- lithium nickel bromide (LiNiBr₃) (space group R3c), bands: r2scan: DFT (r2SCAN) energy width W of the d bands nearest the Fermi level 1.39 eV, largest hopping integral in the frontier d bands 0.214 eV, frontier d-level spread 0.00 eV
- silver bismuth chromium oxide (AgBiCr₄O₁₄) (space group I4): DFT (r2SCAN) volume per atom 14.7 Å3/atom; vs experiment: volume 14.67 Å³/atom (diffraction)